{"compound": "NbNi2B2C", "space_group": "I4/mmm", "method": "DFT (PBE)", "volume [Å3/atom]": 9.8}
{"compound": "NaMnO2", "space_group": "No. 122", "expt.": "NaMnO2 (C2/m): volume 10.70 Å³/atom (diffraction)", "method": "r2SCAN+U", "volume [Å3/atom]": 12.0}
{"compound": "Cs3Bi2Cl9", "space_group": "No. 164", "method": "r2SCAN+rVV10", "volume [Å3/atom]": 33.0}
{"compound": "KPd2H2", "space_group": "No. 164", "method": "DFT (r2SCAN)", "volume [Å3/atom]": 12.7}
{"compound": "LuTa3B8", "space_group": "No. 191", "method": "DFT (r2SCAN)", "volume [Å3/atom]": 9.5}
{"compound": "RbHgCl3", "space_group": "No. 221", "method": "DFT (r2SCAN)", "volume [Å3/atom]": 29.6}
{"compound": "TlScTe2", "space_group": "No. 166", "method": "hybrid DFT (HSE06)", "volume [Å3/atom]": 31.8}
{"compound": "Li2CoH5", "space_group": "No. 63", "method": "DFT (PBE)", "volume [Å3/atom]": 6.5}
{"compound": "Ba2IrCd", "space_group": "No. 194", "method": "DFT (r2SCAN)", "volume [Å3/atom]": 40.6}
{"compound": "Pb2(BO3)Br", "space_group": "P321", "method": "DFT (PBE)", "volume [Å3/atom]": 21.8}
{"compound": "K2RuBr6", "space_group": "No. 139", "method": "r2SCAN+rVV10", "volume [Å3/atom]": 29.5}
{"compound": "Na2Rh3Se6", "space_group": "No. 12", "method": "DFT (r2SCAN)", "volume [Å3/atom]": 21.9}
{"compound": "AgHgVO4", "space_group": "No. 5", "expt.": "volume 14.04 Å³/atom (293 K, diffraction)", "method": "DFT (r2SCAN)", "volume [Å3/atom]": 14.2}
{"compound": "CsPb2CoO6", "space_group": "No. 162", "method": "r2SCAN+rVV10", "volume [Å3/atom]": 18.9}
{"compound": "Ba3MgSi2O8", "space_group": "P-3m1", "method": "DFT (r2SCAN)", "volume [Å3/atom]": 14.2}
{"compound": "CsCu(ClO4)Cl2", "space_group": "Cmcm", "method": "DFT (r2SCAN)", "volume [Å3/atom]": 21.9}
{"compound": "CsCuTeSe2", "space_group": "No. 15", "method": "r2SCAN+rVV10", "volume [Å3/atom]": 30.7}
{"compound": "BaP2O6", "space_group": "No. 122", "expt.": "BaP2O6 (P212121): volume 14.08 Å³/atom (diffraction)", "method": "DFT (r2SCAN)", "volume [Å3/atom]": 14.5}
{"compound": "Gd2Ru3Ir2Ga9", "space_group": "No. 139", "method": "DFT (r2SCAN)", "volume [Å3/atom]": 16.0}
{"compound": "Rb4Cu5O10", "space_group": "No. 12", "method": "DFT (r2SCAN)", "volume [Å3/atom]": 16.7}
{"compound": "HfPt4Cu", "space_group": "No. 123", "method": "DFT (PBE)", "volume [Å3/atom]": 15.6}
{"compound": "EuIr2", "space_group": "No. 227", "method": "DFT (r2SCAN)", "volume [Å3/atom]": 18.4}
{"compound": "Mn5Fe6Cu3", "space_group": "P4mm", "method": "DFT (r2SCAN)", "volume [Å3/atom]": 12.8}
{"compound": "PNH2F2", "space_group": "No. 14", "expt.": "volume 12.36 Å³/atom (diffraction)", "method": "r2SCAN+D4", "volume [Å3/atom]": 11.6}
{"compound": "NaAgBr3", "space_group": "No. 14", "method": "DFT (r2SCAN)", "volume [Å3/atom]": 27.6}
{"compound": "KCuThS3", "space_group": "No. 63", "method": "DFT (r2SCAN)", "volume [Å3/atom]": 25.1}
{"compound": "La2Pt3Ge", "space_group": "No. 194", "method": "DFT (r2SCAN)", "volume [Å3/atom]": 20.0}
{"compound": "U2Pt3Si", "space_group": "No. 194", "method": "DFT (PBE)", "volume [Å3/atom]": 18.0}
{"compound": "LiCo3Ge2", "space_group": "P6/mmm", "method": "DFT (r2SCAN)", "volume [Å3/atom]": 13.9}
{"compound": "SrPt5Si3", "space_group": "Cmcm", "method": "DFT (r2SCAN)", "volume [Å3/atom]": 17.4}
{"compound": "Li4NF", "space_group": "No. 88", "method": "hybrid DFT (HSE06)", "volume [Å3/atom]": 9.5}
{"compound": "KCu3S2", "space_group": "No. 12", "expt.": "volume 18.23 Å³/atom (diffraction)", "method": "hybrid DFT (HSE06)", "volume [Å3/atom]": 18.4}